## CuAu-ordered AlGaN2 [P-4m2], [100], [001] shear strain component = +3.38%
DFT-r2SCAN results
remark: without LO-TO splitting
highest phonon wavenumber at q = 0 (without LO–TO splitting): 715 1/cm

## Ba3MgN2O [P4/mmm]
DFT-HSE06 results
remark: without LO-TO splitting
highest phonon wavenumber at q = 0 (without LO–TO splitting): 669 1/cm

## AlCsSeS [Ama2], under uniaxial strain of +1% in the [001] direction
DFT-r2SCAN results
remark: without LO-TO splitting
highest phonon wavenumber at q = 0 (without LO–TO splitting): 501 1/cm

## Zn3Pt2Sc [P6/mmm], -0.5% isotropic strain within the (0001) plane
PET-MAD-S 1.6 (machine-learned potential) results
remark: without LO-TO splitting
highest phonon wavenumber at q = 0 (without LO–TO splitting): 301 1/cm

## Zn5CdTe6 [R3m]
DFT-r2SCAN results
remark: without LO-TO splitting
highest phonon wavenumber at q = 0 (without LO–TO splitting): 198 1/cm

## Y3MgN [Pm-3m], +3% isotropic strain within the (001) plane
DFT-HSE06 results
remark: without LO-TO splitting
highest phonon wavenumber at q = 0 (without LO–TO splitting): 369 1/cm

## MnBa2TeO6 [Fm-3m], -1.5% isotropic strain within the (001) plane
DFT-r2SCAN results
remark: not the ground state; without LO-TO splitting
highest phonon wavenumber at q = 0 (without LO–TO splitting): 672 1/cm

## Cd2Hg2Se3Te [Pm], +1.5% isotropic strain within the (100) plane
SG4 results
remark: without LO-TO splitting
highest phonon wavenumber at q = 0 (without LO–TO splitting): 181 1/cm

## KNbO3 [Amm2], +1.12% shear strain between [001] and [100]
DFT-r2SCAN results
remark: without LO-TO splitting
highest phonon wavenumber at q = 0 (without LO–TO splitting): 605 1/cm
measured: unstrained KNbO3 (orthorhombic perovskite, Amm2): highest zone-centre phonon 600 cm⁻¹ (ceramic, 300 K, Raman)

## BaH2 [Pnma]
PET-OMAD-S (machine-learned potential) results
remark: without LO-TO splitting
highest phonon wavenumber at q = 0 (without LO–TO splitting): 948 1/cm

## cubic perovskite rubidium magnesium trichloride, -0.5% isotropic strain within the (110) plane
r²SCAN+D4 results
remark: without LO-TO splitting
highest phonon wavenumber at q = 0 (without LO–TO splitting): 287 1/cm

## AuPdBa2P2 [P-6m2], at 4 GPa
rev-vdW-DF2 results
remark: without LO-TO splitting
highest phonon wavenumber at q = 0 (without LO–TO splitting): 275 1/cm

## CuWTi [P4/nmm]
PET-MAD-S 1.6 (machine-learned potential) results
remark: without LO-TO splitting
highest phonon wavenumber at q = 0 (without LO–TO splitting): 270 1/cm

## NiAl4Ga [P4/mmm], on the lattice of NiAl4Si
DFT-r2SCAN results
remark: without LO-TO splitting
highest phonon wavenumber at q = 0 (without LO–TO splitting): 348 1/cm

## Ga7P2As3Sb2 [R3m], on the lattice of In7P2As3Sb2
DFT-PBEsol results
remark: without LO-TO splitting
highest phonon wavenumber at q = 0 (without LO–TO splitting): 271 1/cm

## H3BOF4 [P-1], at 4.5 GPa
PET-OMAD-S+D3(BJ) (machine-learned potential) results
remark: without LO-TO splitting
highest phonon wavenumber at q = 0 (without LO–TO splitting): 3127 1/cm

## Ga4Pt3Ca [P4/mmm]
PET-OMAD-S (machine-learned potential) results
remark: without LO-TO splitting
highest phonon wavenumber at q = 0 (without LO–TO splitting): 201 1/cm

## magnesium carbodiimide [P6_3/mmc]
DFT-r2SCAN results
remark: without LO-TO splitting
highest phonon wavenumber at q = 0 (without LO–TO splitting): 2316 1/cm

## Mg7S2Se3Te2 [R3m], +2% isotropic strain within the (0001) plane
DFT-r2SCAN results
remark: without LO-TO splitting
highest phonon wavenumber at q = 0 (without LO–TO splitting): 384 1/cm

## AlPt3 [Pm-3m], -2.25% axial strain along [111] at fixed cross-section
MEAM (force field) results
remark: without LO-TO splitting
highest phonon wavenumber at q = 0 (without LO–TO splitting): 395 1/cm

## Pt2TiMgSr [I-4m2]
DFT-HSE06 results
remark: without LO-TO splitting
highest phonon wavenumber at q = 0 (without LO–TO splitting): 314 1/cm

## ZrSiC2 [P6_3mc]
DFT-PBEsol results
remark: without LO-TO splitting
highest phonon wavenumber at q = 0 (without LO–TO splitting): 820 1/cm

## Pd5Ge [C2/m]
DFT-PBEsol results
remark: without LO-TO splitting
highest phonon wavenumber at q = 0 (without LO–TO splitting): 244 1/cm

## ZnAgLiSiSe4 [I-4]
DFT-PBEsol results
remark: without LO-TO splitting
highest phonon wavenumber at q = 0 (without LO–TO splitting): 421 1/cm

## Al4SeS3 [Cm], lattice parameters set to Ga4SeS3 values
r²SCAN+D3(BJ) results
remark: without LO-TO splitting
highest phonon wavenumber at q = 0 (without LO–TO splitting): 493 1/cm

## In2ScGaN4 [Cm], under biaxial strain of +2% in the (100) plane, other dimensions fixed
DFT-PBEsol results
remark: without LO-TO splitting
highest phonon wavenumber at q = 0 (without LO–TO splitting): 567 1/cm

## K3CsSe2 [P-4m2]
DFT-r2SCAN results
remark: without LO-TO splitting
highest phonon wavenumber at q = 0 (without LO–TO splitting): 136 1/cm

## 2H-molybdenum(IV) telluride [P6_3/mmc], under uniaxial strain of +1% in the [11-20] direction
r²SCAN+rVV10 results
remark: without LO-TO splitting
highest phonon wavenumber at q = 0 (without LO–TO splitting): 292 1/cm
measured: unstrained MoTe2 (P63/mmc): highest zone-centre phonon 290 cm⁻¹ (micro-Raman)

## Mg2SeTe [R-3m], under uniaxial strain of +1% in the [1-100] direction
SOGGA11 results
remark: without LO-TO splitting
highest phonon wavenumber at q = 0 (without LO–TO splitting): 313 1/cm

## Zn3CdS4 [R3m], at 3 GPa
DFT-r2SCAN results
remark: without LO-TO splitting
highest phonon wavenumber at q = 0 (without LO–TO splitting): 362 1/cm

## Sr4SiGeO8 [F222], [100], [001] shear strain component = +2.25%
DFT-r2SCAN results
remark: without LO-TO splitting
highest phonon wavenumber at q = 0 (without LO–TO splitting): 884 1/cm

## WNiS4 [P2/c]
DFT-PBEsol results
remark: without LO-TO splitting
highest phonon wavenumber at q = 0 (without LO–TO splitting): 441 1/cm